Simulation summary

| Compound | Symmetry | Case | experiment | Functional | Remark | Result |
|---|---|---|---|---|---|---|
| tetragonal RuNiAl₂ | P4/mmm | (110) surface, 8.4-Å-thick slab | - | PBE | - | mean density of states in a window of roughly ±0.2 eV centred on E_F 0.541 states/eV per atom |
| B1 BaO | - | (001) surface, 13.7-Å-thick slab | BaO (Fm-3m): electron affinity 1.3 eV | PBEsol | - | CBM depth below vacuum 1.1 eV |
| InAl4P5 | R3m | (11-20) surface, 7.8 Å film | - | r2SCAN | - | CBM depth below vacuum 4.2 eV |
| trigonal ordered W₀.₅Mo₀.₅Se₀.₅Te₁.₅ | P3m1 | - | - | GLLB-SC | - | calculated widest band gap in the vicinity of the Fermi level 0.876 eV; calculated energy gap between occupied and unoccupied states 0.876 eV |
| Ga3PN2 | Cmc21 | - | - | WC | doubtful: it includes the strain energy of another functional's geometry | E_form -0.5 eV atom⁻¹ |
| orthorhombic ordered LaAl₁.₅In₀.₅ | Pmm2 | - | - | RPBE | - | mean density of states in a window of roughly ±0.4 eV centred on E_F 0.613 states/eV per atom |
| orthorhombic Ti₂NiSn | Ama2 | (100) surface, 6.8-Å-thick slab | - | r2SCAN | doubtful | density of states at the Fermi level 1.057 states/eV per atom |
| tetragonal ThGe₂ | I4₁/amd | (110) surface, 5.7-Å-thick slab | - | PBEsol | - | work function φ 3.9 eV |
| monoclinic ordered AlP₀.₆As₀.₄ | Cm | neutral arsenic vacancy (site 2 of 2), 30-atom supercell, referenced to the pure elements | - | SevenNet-0 (machine-learned potential) | - | defect formation energy 3.1 eV |
| monoclinic Ti₂TaMoC₄ | Cm | - | - | PBEsol | - | V/N 10 Å³ per atom |
| alpha-cristobalite-like CO₂ | P4₁2₁2 | - | - | MACE-MPA-0 (machine-learned potential) | - | frequency of the highest optical mode at Γ in the computed cell 1190 cm^-1 |
| rhombohedral LaCoO₃ | - | - | formation enthalpy -1232 kJ/mol, or -2.554 eV/atom (powder, 298.15 K, acid solution calorimetry) | PBEsol | doubtful: it includes the strain energy of another functional's geometry | E_form -2.3 eV atom⁻¹ |
| ordered Sn₀.₅Si₀.₅ | - | (100)-cut slab, ~11 Å thick | - | PBE | - | mean density of states in a window of roughly ±0.2 eV centred on E_F 0.429 states/eV per atom |
| Pb4SnSe4Te | R3m | (11-20) surface, 6.5 Å film | - | PW91 | - | ionisation energy 4.5 eV |
| CdGeBr6 | R3 | sheet, 3 layers | - | LDA | doubtful | CBM depth below vacuum 5.5 eV |
| orthorhombic ordered W₀.₅Mo₀.₅GeSi | Cmmm | (010) surface, 16.2-Å-thick slab | - | BLYP | - | work function φ 4.0 eV |
| 4H hexagonal Ag | - | (0001) surface, 16.5-Å-thick slab | Ag (fcc, Fm-3m): work function 4.26 eV | LDA | - | work function φ 4.9 eV |
| orthorhombic SnHf₃O₈ | Immm | - | - | PBE | - | calculated band gap 2.7 eV |
| trigonal Ga₃AlN₃P | P3m1 | neutral aluminum vacancy, 32-atom supercell, referenced to the pure elements | - | SevenNet-l3i5 (machine-learned potential) | - | defect formation energy 1.0 eV |
| RuCoNi | P21/m | (010) surface, 6.4 Å film | - | PBEsol | - | γ_surf 2.9 J/m² |
| ilmenite MgSnO₃ | - | (0001) surface, 9.4-Å-thick slab | - | revPBE+D3(BJ) | doubtful: it includes the strain energy of another functional's geometry | γ_surf 1.6 J/m² |
| ZrPtS2Se2 | Pm | sheet, 2 layers | - | PBE+D3(BJ) | doubtful | ionisation energy 4.9 eV |
| paraelectric SbSI | - | neutral sulfur vacancy, 24-atom supercell, referenced to the pure elements | - | rev-vdW-DF2 | - | defect formation energy 1.6 eV |
| Pt2Mo-type VNi₂ | Immm | (110) surface, 10.2-Å-thick slab | - | SevenNet-l3i5 (machine-learned potential) | - | γ_surf 1.8 J/m² |
| orthorhombic ordered Zr₀.₂₅Ti₀.₇₅O₂ | Cmmm | - | - | r2SCAN | - | V/N 11 Å³ per atom |
| orthorhombic ZnCd₂S₃ | Cmc2₁ | - | - | PBE | - | E_form -0.7 eV atom⁻¹ |
| BaSrH3NO6 | P-6 | - | - | PBEsol | - | calculated density 3.923 g/cc; avg. NN distance r_NN 1.358 Å; unit-cell edge length a 6.747 Å; lattice parameter c 3.629 Å; average nearest-neighbor distance around Sr (CN = 15) 2.760 Å; average nearest-neighbor distance around Ba (CN = 15) 2.907 Å |
| tetragonal FeCo₇ | P4/mmm | - | - | PBEsol | - | mean density of states in a window of roughly ±0.4 eV centred on E_F 1.142 states/eV per atom; electron spin polarization in an energy window around E_F -52.19 %; maximum spin magnetic moment on a single atom 2.534 Bohr magnetons |
| monoclinic HfW₃O₈ | C2/m | - | - | PBEsol | - | unit-cell edge length a 9.896 Å; b lattice parameter 5.582 Å; lattice parameter c 4.953 Å; calculated density 10.41 g/cc; avg. NN distance r_NN 1.985 Å; cell angle beta (conventional cell) 90.57 degrees |
| monoclinic BiSbTe₃ | P2₁/m | - | - | PBE+D3(BJ) | - | calculated band gap 0.1 eV |
| rhombohedral Ca₂Ir₃O₈ | R3̄m | - | - | LAK | - | calculated band gap 0.0 eV |
| wurtzite GaP | P63mc | (10-10) surface, 10.1 Å film | GaP (wurtzite, P63mc): band gap 2.13 eV (nanostructure, 4 K) | revPBE+D3 | - | calculated band gap 1.6 eV |